Formula & Symmetry & System & Method & Remark & Volume [Å³/atom] & experiment \\
\hline
GeSi2C2Sn & P3m1 & -0.8% uniaxial strain along [11-20] & SevenNet-0 (machine-learned potential) & - & 16 & - \\
Pt$_{3}$TeSe$_{5}$ & P3m1 & - & PBE+D3(BJ) & - & 20 & - \\
AgCuNiSn & R3m & - & DFT (PBEsol) & - & 15 & - \\
SnWO$_{4}$ & P4/mmm & -2.4% biaxial strain parallel to (110) & DFT (PBE) & - & 10 & unstrained SnWO4 (Pnna): volume 13.65 Å³/atom (diffraction) \\
ScYSi2O7 & C2 & - & DFT (PBEsol) & - & 12 & - \\
CuAl & C2/m & - & PET-MAD-S 1.6 (machine-learned potential) & doubtful: it relaxed to a cell whose proportions differ from the given one's by over 8% & 13 & - \\
BrF3 & Cmc21 & +3% uniaxial strain along [001] & PET-OMat-S+D3(BJ) (machine-learned potential) & doubtful: it relaxed to a cell whose proportions differ from the given one's by over 8% & 17 & unstrained BrF3 (Cmc21): volume 16.07 Å³/atom (diffraction) \\
TiO$_{2}$ & P4$_{2}$/nmc & - & DFT (PBEsol) & - & 10 & TiO2 (P42/mnm): volume 10.39 Å³/atom (300 K, diffraction) \\
4H-SiC & P6$_{3}$mc & +1% biaxial strain parallel to (11$\bar{2}$0) & DFT (PBEsol) & - & 11 & unstrained SiC (24-layer polytype, R3m): volume 10.37 Å³/atom (diffraction) \\
Sn$_{2}$CdMgO$_{6}$ & R3 & external pressure of 4 GPa & DFT (PBE) & - & 12 & - \\
HfSiO$_{4}$ & F$\bar{4}$3m & - & DFT (PBE) & - & 24 & HfSiO4 (I41/amd): volume 10.73 Å³/atom (diffraction) \\
MgSiO3 & Cm & -0.75% biaxial strain in the (100) plane & rigid-ion Morse (force field) & - & 10 & unstrained MgSiO3 (Pbca): volume 10.43 Å³/atom (diffraction) \\